Calculated properties

With rSCAN, we obtain for a two-dimensional crystal of orthorhombic Ge₂PBr [Pmn2₁] (1 layer thick) an ionization potential (IP) of 5.7 eV.
Calculations on monoclinic SrSnS₂(010) [P2₁/c] (slab thickness = 17.5 Å) with rSCAN yield an ionization potential (IP) of 4.1 eV.
Experiment gives ZrS2 (P-3m1) an ionisation energy of 6.9 eV (single crystal, (001) face, photoemission threshold). Calculations on monoclinic zirconium(IV) sulfide(010) [P2₁/c] (slab thickness = 9.5 Å) with DFT (PBEsol) yield an ionization potential (IP) of 4.1 eV.
With DFT (PBE), we obtain for m-hafnia(010) (slab thickness = 10.3 Å) an ionization potential (IP) of 3.6 eV.